Calculated properties

formula & symmetry & case & method & result & experimental value \\
\hline
Mg5CdO6 & P-6m2 & - & DFT-HSE06 & computed band gap 3.3 eV & - \\
tetragonal MgHg₄Se₄Te & I-4m2 & +1.2% biaxial strain in the (001) plane & DFT-r2SCAN & energy relative to the unstrained cell 1.010 meV/atom; mean in-plane stress, positive in tension 0.446 GPa & - \\
HgSnAs2 & I-42d & - & DFT (LDA) & volume 27 Å³/atom & - \\
2H-WS2 & P63/mmc & - & MACE-MPA-0+D3(BJ) (machine-learned potential) & volume 18 Å³/atom & volume = 17.68 Å³/atom (diffraction) \\